{"compound": "Cl6HgPuRb2", "space_group": "P-1", "method": "r2SCAN+rVV10", "nearest-neighbour Pu–Cl distance [Å]": 2.58, "nearest-neighbour Hg–Cl distance [Å]": 3.31, "nearest-neighbour Rb–Cl distance [Å]": 3.32}
{"compound": "Hf2KS4", "space_group": "P2/m", "method": "r2SCAN+rVV10", "bare intraband plasma frequency ħω_p [eV]": 3.05, "smallest principal value of unscreened ħω_p [eV]": 0.61, "lowest bulk plasmon energy [eV]": 1.48, "energy width of the transparent range above the plasmon [eV]": 1.11, "solar absorptance αs (opaque) [%]": 68, "T_lum (film thickness 10 nm) [%]": 91}
{"compound": "B2MnTa2", "space_group": "P4/mbm", "method": "DFT (r2SCAN)", "remark": "metallic, and in good metals electrons carry most of the heat", "B/G ratio": 1.25, "longitudinal acoustic velocity [km s⁻¹]": 6.38, "S-wave velocity VS [km s⁻¹]": 3.97, "Debye velocity [km s⁻¹]": 4.37, "Debye characteristic temperature [K]": 582, "glass limit of κ_lat [W/(m·K)]": 1.6}
{"compound": "B2GeLa3Rh9", "space_group": "P-3m1", "method": "DFT (r2SCAN)", "plasma frequency [eV]": 2.93, "root-mean-square Fermi velocity [×10⁵ m/s]": 2.68, "ρ0λ product [×10⁻¹⁶ Ω m²]": 18.1, "minimum plasma frequency [eV]": 2.68, "largest principal value of ωp [eV]": 3.04, "resistivity scaling figure of merit ρλ for the best axis [×10⁻¹⁶ Ω m²]": 16.7}
{"compound": "PdSCl4", "space_group": "C2/c", "method": "r2SCAN+rVV10", "me* (4° from [001]) [mₑ]": 0.53, "effective mass of electrons at an angle of 4° to the normal of the (100) plane [mₑ]": 0.88, "electron effective mass me* along the b direction [mₑ]": 48}
{"compound": "CuGaPdZn", "space_group": "F-43m", "method": "DFT (r2SCAN)", "avg. Im ε_inter for λ from 800 to 2500 nm": 2.1}
{"compound": "C4H10Co2Cs2O12P4", "space_group": "P21/c", "method": "r2SCAN+rVV10", "volume per atom [A^3/atom]": 12.1, "measured": "volume 12.36 Å³/atom (293 K, diffraction)"}
{"compound": "SSe3Sn2", "space_group": "Pmn21", "method": "r2SCAN+rVV10 shifted to the HSE06 gap", "calculated absorption onset relative to the band gap [eV]": 0.60, "direct absorption edge (α = 10 μm⁻¹) [eV]": 2.36, "α at 589 nm (direct transitions only) [per μm]": 3.5, "limiting efficiency of a 0.5-micrometre-thick solar cell based on the direct absorption spectrum [%]": 17.5}